Calculated properties

Calculations on ordered KCuSe<sub>0.25</sub>S<sub>0.75</sub> (space group Imm2) ((010) plane strained biaxially by -2.4%) with HSE06 yield an average volume per atom of 21.9 Å^3/atom.

Calculations on ordered Mg<sub>0.5</sub>Hg<sub>0.25</sub>Zn<sub>0.25</sub>Te (space group I-42m) with PBEsol+U yield an average volume per atom of 32.1 Å^3/atom.

Calculations on delta-Pd2Al3 (space group P-3m1) (-1% biaxial strain in the (11-20) plane) with PBEsol yield an average volume per atom of 15.6 Å^3/atom.

Calculations on Pt2AgGa2 (space group P-3m1) with rev-vdW-DF2 yield an average volume per atom of 17.3 Å^3/atom.

Calculations on MnSn<sub>2</sub> (space group P4/mmm) with PBEsol (remark: not the ground state) yield an average volume per atom of 21.5 Å^3/atom. In experiments on MnSn2 (I4/mcm), the volume is 20.13 Å³/atom (diffraction).

Calculations on MgCd<sub>2</sub>SeTe<sub>2</sub> (space group P3m1) with MS-PBEl yield an average volume per atom of 32.7 Å^3/atom.

Calculations on hcp Cd (under 1.5 GPa) with PET-OMat-S (machine-learned potential) (remark: doubtful: it relaxed to a cell whose proportions differ from the given one's by over 8%) yield an average volume per atom of 21.9 Å^3/atom. In experiments on Cd (P63/mmc) at ambient pressure, the volume is 21.59 Å³/atom (diffraction).

Calculations on TaHfMo<sub>2</sub>P<sub>4</sub> (space group Amm2) with BEEF-vdW yield an average volume per atom of 15.7 Å^3/atom.